With evGW0@r²SCAN, we obtain for ScNbO4 (Cmmm) (-0.8% uniaxial strain along [100]) a calculated band gap of 3.91 eV. Experimentally, unstrained ScNbO4 (monoclinic wolframite-type, P2/c) has a band gap of 4.8 eV (powder, UV-vis diffuse reflectance).